Calculated properties

[r²SCAN+rVV10] Na2O2 in P42/mnm: volume = 16 Å³ per atom; vs lab value: Na2O2 (P-62m): volume 12.40 Å³/atom (diffraction)
[r²SCAN+D3] rhombohedral Na3NbSeS3 in R3m: volume = 23 Å³ per atom
[r²SCAN+rVV10] rhombohedral NaScS2 in R-3m: volume = 20 Å³ per atom
[r²SCAN+rVV10] GaPO4 in C2221: volume = 13 Å³ per atom; vs lab value: volume 13.89 Å³/atom (diffraction)